Simulation summary

| Compound | Space group | System | Theory | Remark | Calculated band gap [eV] | measured |
|---|---|---|---|---|---|---|
| MgCd₃S₂Se₂ | R3m | constrained to the MgPb₃S₂Se₂ lattice | r2SCAN | - | 0.96 | - |
| ordered Cd₀.₅Zn₀.₅Se | I4̄2d | - | HSE06 | - | 1.82 | Cd0.5Zn0.5Se (alloy, F-43m): band gap 2.1 eV (experimental value quoted from Adachi's 2009 compilation) |
| POFCl₂ | P2₁/c | pressure: 8 GPa | DD-RSH-CAM | - | 9.45 | - |
| Mn₂OsC₆As₆ | P3̄1m | - | PBEsol | - | 0.00 | - |
| Li2TlCl3 | Immm | - | HSE06 | - | 4.72 | - |
| MgNb2Ni3 | P4/mmm | +1.6% biaxial strain in the (001) plane, other dimensions held | MGGAC | - | 0.00 | - |
| EuAgSeF | P4/nmm | uniaxial strain ∥ [110]: +3%, transverse dimensions constant | HSE06 | doubtful | 1.27 | unstrained EuAgSeF (P4/nmm): band gap 2.11 eV (powder, diffuse reflectance spectroscopy) |
| 3R beta-CuCNS | - | +1% uniaxial strain parallel to [112̄0] | BLYP | - | 2.37 | unstrained CuCNS (beta, hexagonal (rhombohedral), R3m): band gap 3.6 eV (powder, UV-visible absorption) |
| Mg₃SeS₂ | Cmcm | - | HSE06 | - | 4.04 | - |
| TaVN2 | Pmm2 | - | HSE06 | - | 0.00 | - |
| Ga₂AlB₂Sb₅ | R3m | - | HSE06 | - | 0.22 | - |
| Cs2AgPBr6 | Fm-3m | - | r2SCAN | - | 0.68 | - |
| ZnPbSn₂Te₄ | P2/m | - | r2SCAN | - | 0.00 | - |
| MnCu2Al Heusler alloy | Fm-3m | - | HSE06 | - | 0.00 | band gap 0 eV (Heusler, metallic, no gap) |
| MoPt | Pmma | -0.5% uniaxial strain along [001] | HSE06 | - | 0.00 | - |
| K₄SeSO₆ | P3m1 | biaxially strained by -3% in the (0001) plane | PBEsol | - | 4.38 | - |
| ScIn₂AlN₄ | I4̄ | - | r2SCAN | - | 2.07 | - |
| CaIn₂TiO₆ | R3 | pressure: 6 GPa | HSE06 | - | 4.53 | - |
| RaCd₂Sb₂ | P3̄m1 | - | HSE06 | - | 0.45 | - |
| Li2LaAlO4 | I-42m | +2.4% biaxial strain in the (110) plane | HSE06 | - | 6.44 | - |
| C₅Si₃ | Amm2 | - | WC | - | 0.00 | - |
| Hf₂ZrS₆ | P3̄1m | - | LDA (VWN) | - | 0.80 | - |
| GeBi₂Se₄ | R3m | - | HSE06 | - | 0.43 | - |
| Ga₇NAs₆ | I4̄m2 | - | HSE06 | - | 0.89 | - |
| MgHg2ZnS4 | R3m | - | HSE06 | - | 1.56 | - |
| Tl₂Ga₂Se₃Te | R3m | - | HSE06+D3(BJ) | - | 0.52 | - |
| Be₂Al₂Si₂P₅N | P1 | - | GW (G0W0@r2SCAN) | - | 1.90 | - |
| CdZn₃S₃Se | R3m | constrained to the MgZn₃S₃Se lattice | AM05 | - | 1.39 | - |
| Zr₂Ir | I4/mcm | under +1.5% shear between [100] and [001] | HSE06 | - | 0.00 | unstrained Zr2Ir (I4/mcm): band gap 0 eV (a metal, no gap) |
| CuZnScSe₃ | Cm | - | PBEsol | - | 1.14 | - |
| Zr₄TiHfN₆ | P3m1 | - | PBEsol | - | 0.00 | - |
| HgCd₃S₂Se₂ | Pmm2 | constrained to the HgMg₃S₂Se₂ lattice | HSE06 | - | 1.40 | - |